DFT results

We ran DFT (PBEsol) on an indium dopant on a magnesium site in Mg1 N2 Si1 in P3m1 (1-in-9 replacement) and found that its lattice parameter along the a axis is 3.114 Å, its c lattice constant is 5.294 Å, its avg. dopant–NN distance (4 neighbors) is 2.093 Å and its lattice volume change on a per-atom basis is 2.260 %.
We ran DFT (PBEsol) on a (100)-oriented surface of C54 TiSi$_{2}$ (4.8 Å thick) and found that its mean nearest-neighbour distance is 2.449 Å, its separation of the film's two opposite outermost atomic planes is 3.455 Å and its minimum atomic pair distance r$_{min}$ is 2.428 Å.
When a (100)-oriented surface of O4 Ti1 Zr1 in Pmn2$_{1}$ (7.8 Å thick) is calculated with DFT (PBE) (remark: doubtful: it includes the strain energy of another functional's geometry), the surface energy σ is 0.41 J/m2.
We ran DFT (PBE) on a (10$\bar{1}$0)-oriented surface of C2 Mo1 Ti1 in R$\bar{3}$m (5.3 Å thick) and found that its mean nearest-neighbour distance is 1.990 Å, its separation of the film's two opposite outermost atomic planes is 4.330 Å and its minimum atomic pair distance r$_{min}$ is 1.918 Å.
We ran DFT (PBE) on a (110)-oriented surface of L10 CoPt in P4/mmm (9.5 Å thick) and found that its mean density of states in a window of roughly ±0.2 eV centred on E$_{F}$ is 1.390 states/eV per atom, its degree of spin polarisation around E$_{F}$ is -69.22 % and its maximum local spin moment is 2.087 Bohr magnetons.
When Pb2 S1 Se1 in P4/mmm is calculated with DFT (PBE), the average volume per atom is 28.7 Å³ per atom.
We ran DFT (PBE) on TiPd2Ag in Pmmn and found that its lowest q = 0 optical phonon frequency ν$_{opt}$ (minus sign if imaginary) is 91.87 cm-1.
When the (10-10) surface of LaNiZn in P-62m (18.5 Å film) is calculated with DFT (PBEsol), the theoretical electronic band gap is 0.00 eV.
When the (11-20) surface of AlBNSb in R3m (6.8 Å film) is calculated with DFT-LDA, the electron affinity χ is 4.19 eV.
When PdSi (Pnma) is measured, a = 5.617, b = 3.391, c = 6.153 Å (diffraction, on the paper's own axes) and the density is 7.69 g/cm³. When MnP-type PdSi in Pnma is calculated with DFT (PBEsol), the lattice parameter along the a axis is 5.544 Å, the cell parameter along the b axis is 3.451 Å, the c lattice constant is 6.075 Å, the mass per unit volume is 7.686 g/cm³, the mean nearest-neighbour distance is 2.428 Å and the average nearest-neighbor distance around Si (CN = 8) is 2.565 Å.
When a (010)-oriented surface of Cd1 Co1 F4 in Cmmm (3.5 Å thick) is calculated with DFT (PBEsol), the maximum local spin moment is 2.722 Bohr magnetons.
We ran rVV10 on an antimony dopant on a sulfur site (site 5 of 6) in Nb1 S3 Se1 Sn1 in Cm (1-in-18 replacement) and found that its substitutional energy is 0.93 eV.
We ran DFT (PBEsol) on a neutral vacancy on the silver sublattice in Ag2 Cd1 Mg1 in Fm$\bar{3}$m (32-atom supercell, referenced to the pure elements) and found that its formation enthalpy is 0.70 eV.
We ran TPSS on a (100)-oriented surface of Cl2 Zn1 in Pna2$_{1}$ (12.8 Å thick) and found that its ionization potential is 7.16 eV.
When Mo1 Re1 S4 in P$\bar{1}$ is calculated with DFT-LDA, the mean density of states in a window of roughly ±0.4 eV centred on E$_{F}$ is 0.413 states/eV per atom.
When Co1 Pt3 Si4 in P2$_{1}$/m is calculated with DFT (PBE), the theoretical electronic band gap is 0.00 eV.
When rock salt LaSb in Fm$\bar{3}$m is calculated with rev-vdW-DF2, the mean Fermi speed is 6.026 10⁵ m/s.
When Ge2STe in Cm is calculated with SevenNet-l3i5 (machine-learned potential), the average volume per atom is 25.0 Å³ per atom.
When Nb2AsP in Imm2 is calculated with DFT (PBE) (remark: doubtful), the mean density of states in a window of roughly ±0.2 eV centred on E$_{F}$ is 0.174 states/eV per atom and the mean Fermi speed is 3.100 10⁵ m/s.
We ran DFT (PBEsol) on the (110) surface of ZrTi2N2O in I4mm (4.4 Å film) and found that its surface energy σ is 1.28 J/m2.
We ran DFT (PBE) on a neutral Ta vacancy in Li2TaNbO6 in R3 (40-atom cell) and found that its net magnetic moment of the simulation cell (spin only) is 5 Bohr magnetons and its maximum local spin moment is 1.021 Bohr magnetons.
We ran DFT (PBE) on a (11$\bar{2}$0)-oriented surface of WC-type VN in P$\bar{6}$m2 (5.5 Å thick) and found that its surface energy σ is 3.16 J/m2.
When Al4 As1 P3 in R3m is calculated with DFT (PBEsol), the average volume per atom is 21.1 Å³ per atom.
When a neutral vacancy on the tin sublattice in Ge1 O2 Sn1 in P4/nmm (supercell size: 32 atoms) is calculated with hybrid DFT (HSE06), the theoretical largest energy gap near the Fermi level is 1.599 eV and the theoretical E$_{LUMO}$ − E$_{HOMO}$ is 0.000 eV.